crystal	symmetry	case	theory	result	experiment
MgHfSe3	Fddd	-	r2SCAN+rVV10	density 6.15 g/cm³; energy above competing phases 42 meV/atom; cohesive energy 4.80 eV/atom	-
Li$_2$VF$_6$	P$\bar{1}$, #2	-	r2SCAN+rVV10	computed band gap 0.38 eV	-
pyrochlore-type indium disilicate	-	-	HSE06	computed least direct gap 4.22 eV	-
CaBi$_2$O$_6$	P$\bar{3}$1m, #162	-	r²SCAN	shear modulus 43 GPa; Young's modulus 112 GPa	-
CoNi	Pmma, #51	(0 1 1)-oriented surface	r²SCAN	surface energy 2.41 J/m2	-
ThBi$_2$	Pnma, #62	-	r2SCAN+rVV10	volume 31.9 Å³/atom	ThBi2 (P4/nmm): volume 31.27 Å³/atom (diffraction)
ZnSiN2	P-42c	interstitial Cl	the study of a defect (r2SCAN, against HSE06's band edges)	defect's formation energy in mid-gap, under the growth that favours it 8.85 eV; mid-gap cost of interstitial Cl from its element 6.78 eV	-
La2N3H3	P-1	-	r²SCAN	net moment 0.00 μB/atom	-